DFT results

Q: What does r²SCAN give for WMgYLiN4 (Pc, no. 7)?
A: The r2SCAN-calculated ε_inf is 5.11.

Q: What does HSE give for alpha-SnS?
A: The calculated Eg (direct) is 1.48 eV.
Measurements on it find a smallest direct gap of 1.28 eV (orthorhombic puckered-layer (Pmcn), 300 K, polarized reflection/transmission).

Task: estimate the r2SCAN+rVV10 result for MoVKO6 (Cm, no. 8).
Answer: calculated electronic band gap 2.00 eV

Task: estimate the r2SCAN+U result for CoAlO3 (R3c) (no spin).
Answer: calculated Eg (direct) 2.53 eV

Task: estimate the r²SCAN result for SrTe2 (Pa-3, no. 205).
Answer: incompressibility 27 GPa

Task: estimate the DD-RSH-CAM with spin-orbit coupling result for Mg3TeSe2 (Cc, no. 9).
Answer: calculated DD-RSH-CAM direct–fundamental gap difference Eg,dir − Eg 0.00 eV

Task: estimate the r2SCAN-L result for PdBa2F6 (Cmce, no. 64).
Answer: average ¹⁹F absolute shielding σ_iso 406 ppm and site-to-site variation in ¹⁹F isotropic magnetic shielding 396 ppm

Q: What does r2SCAN+U give for GaCo4LiO8 (F-43m, no. 216)?
A: The incompressibility is 205 GPa.

Task: estimate the HSE result for BeSi7B55As7 (P1, no. 1).
Answer: calculated Eg (direct) 2.22 eV

Q: What does HSE give for WNbLiO6 (R3, no. 146)?
A: The calculated Eg (direct) is 4.48 eV and the calculated energy gap including spin-orbit interaction is 4.32 eV.

Q: What does r²SCAN give for Mg7K7H8F13 (P-4m2, no. 115)?
A: The volumetric mass density is 2.63 g cm⁻³, the decomposition energy (negative if stable) is 17 meV per atom and the atomization energy per atom is 3.71 eV per atom.

Task: estimate the r²SCAN result for YOF (P2/c, no. 13).
Answer: V/N 13.5 Å³/atom
Experiment gives YOF (R-3m) a volume of 13.10 Å³/atom (diffraction).